Calculated properties

r2SCAN meta-GGA run on LiHg2InSe2S2 in P-4, +2% biaxial strain in the (001) plane finished: conduction-band effective mass = 0.14 m₀
DFT (PBEsol) run on hexagonal V3ZrC2N2 in P-6m2 finished: magnetic moment per atom = 0.2 μB/atom
HSE06 hybrid DFT run on V6NiP in P3 (remark: doubtful: it includes the strain energy of another functional's geometry) finished: energy relative to the ordered Pm-3 structure = -3.005 meV per atom
DFT (PBEsol) run on tetragonal intermetallic Nb2Mo5 in I4/mmm finished: second-order elastic constant C33 = 444.1 GPa, second-order elastic constant C44 = 91.44 GPa, ν_H = 0.310, longitudinal sound speed in the polycrystalline material = 6.334 km s⁻¹, shear sound speed (polycrystalline) = 3.325 km s⁻¹, θ_D from the mean sound velocity = 440.3 K
rVV10 run on triclinic C9H8BrNO2 in P-1, at p = 4 GPa finished: average volume per atom = 9 Å³/atom; vs expt.: C9H8BrNO2 (P-1) at ambient pressure: volume = 11.08 Å³/atom (296 K, diffraction)
HSE06 hybrid DFT run on monoclinic intermetallic FeCo3Pd3 in Cm (remark: doubtful: it includes the strain energy of another functional's geometry) finished: formation energy from the elements = -0.2 eV/atom
r2SCAN+rVV10 run on tetragonal intermetallic W3Ag2Ni in P4/mmm finished: formation energy from the elements = 0.5 eV/atom
HSE06 hybrid DFT run on tetragonal aluminum niobium carbide Al4NbC5 in I4/m finished: formation energy from the elements = 0.3 eV/atom
DFT (PBEsol) run on LaFeO3 in R-3c, spins parallel finished: density of states within about 0.4 eV of the Fermi energy = 0.551 states/eV per atom, near-E_F spin polarization = -63.32 %, maximum spin magnetic moment on a single atom = 2.359 μ_B; vs expt.: LaFeO3 (orthorhombic perovskite, Pnma): ordered moment = 3.9 μB (for Fe)
r2SCAN+D3(BJ) run on trigonal magnesium indium tin oxide MgIn2SnO6 in P-3m1 finished: calculated bandgap = 0.6 eV
HSE06+D3(BJ) run on monoclinic ordered Hf0.25Zr0.5Ti0.25Te2 in P2/m, at p = 2 GPa finished: average volume per atom = 26 Å³/atom
DFT (PBEsol) run on scheelite-type MoBaO4 in I41/a, -1.5% axial strain in the [100] direction (remark: doubtful) finished: conduction-band effective mass = 2.40 m₀
HSE06 hybrid DFT run on orthorhombic ordered MgTe0.2Se0.8 in Immm, biaxially strained by -1% in the (100) plane finished: calculated direct band gap = 1.723 eV, m_h* (harmonic average over directions) = 0.434 m₀, strain-induced change in total energy = 1.907 meV per atom, average in-plane normal stress (+ tensile, − compressive) = -1.399 GPa
optB86b-vdW run on hexagonal intermetallic RhCo6Pd in P-6m2 (remark: doubtful: it includes the strain energy of another functional's geometry) finished: formation energy from the elements = 0.0 eV/atom
rSCAN run on cubic mercury selenide HgSe2 in Fm-3m finished: average volume per atom = 26 Å³/atom
DFT (PBEsol) run on GdPt3Ge in P4mm finished: crystallographic density D_x = 14.72 g/cm^3, average nearest-neighbor distance ⟨d_NN⟩ = 2.507 Å, cell parameter a = 4.020 Å, c-axis length = 5.690 Å, average distance from the Gd site to its 8 nearest neighbors = 3.017 Å
HSE06 hybrid DFT run on NbCu3 in Fm-3m finished: calculated bandgap = 0.0 eV
r2SCAN meta-GGA run on orthorhombic intermetallic NbW in Amm2, -1.6% axial strain in the [001] direction finished: cell parameter a = 3.224 Å, cell length b = 4.615 Å, c-axis length = 13.52 Å, crystallographic density D_x = 13.71 g/cm^3, average nearest-neighbor distance ⟨d_NN⟩ = 2.737 Å, shortest Nb nearest-neighbour distance = 2.733 Å
rVV10 run on C12H8AgN5Se3 in C2 finished: calculated bandgap = 0.3 eV
PBEsol+DMFT run on orthorhombic nickel cobalt ruthenium silicide Ni2Co3RuSi4 in Pmm2 finished: maximum long-time d-shell magnetic moment in the paramagnetic phase = 0.154 μ_B, largest equal-time local magnetic moment of any d shell = 1.425 μ_B, quasiparticle mass enhancement = 1.305
DFT (PBEsol) run on AlBiO3 in C2/m, -1% biaxial strain in the (001) plane finished: conduction-band effective mass = 0.73 m₀
PET-OMAD-S (machine-learned potential) run on tetragonal Tl2HCl in P4/mmm finished: average volume per atom = 27 Å³/atom
r2SCAN meta-GGA run on tetragonal intermetallic HfRh in P4/mmm finished: frequency of the lowest Γ-point optical mode (negative values denote imaginary frequencies) = 142.6 cm⁻¹
HSE06 hybrid DFT run on FeCo2Ga in P4/mmm finished: calculated bandgap = 0.0 eV; vs expt.: FeCo2Ga (Fm-3m): band gap = 0 eV (metallic, no gap)
HISS run on CaGe2S3 in P-3m1 finished: second-order elastic constant C13 = 45.14 GPa, second-order elastic constant C33 = 119.5 GPa, second-order elastic constant C44 = 60.57 GPa, ν_H = 0.218, longitudinal sound speed in the polycrystalline material = 5.969 km s⁻¹, shear sound speed (polycrystalline) = 3.582 km s⁻¹
WC run on rhombohedral hafnium platinum nickel silicide Hf2PtNiSi2 in R3m, same cell size and shape as Ti2PtNiSi2 finished: calculated bandgap = 0.9 eV
DFT (PBEsol) run on orthorhombic ordered Sn0.25Si0.75O2 in Immm, -1.5% axial strain in the [100] direction finished: average volume per atom = 9 Å³/atom
HSE06 hybrid DFT run on trigonal manganese nitride Mn2N in P-31m finished: calculated bandgap = 0.0 eV
MS1 run on BiScO3 in Pcca finished: formation energy from the elements = -2.3 eV/atom
DFT-LDA run on trigonal SnZrS2Se2 in P3m1, biaxially strained by +2.4% in the (0001) plane finished: conduction-band effective mass = 0.44 m₀
r2SCAN+D3(BJ)-ATM run on monoclinic C2N2O6S2 in C2/c (remark: doubtful) finished: conduction-band effective mass = 4.55 m₀
MS2 run on Zr2GeSiO8 in I-4 (remark: doubtful) finished: conduction-band effective mass = 1.93 m₀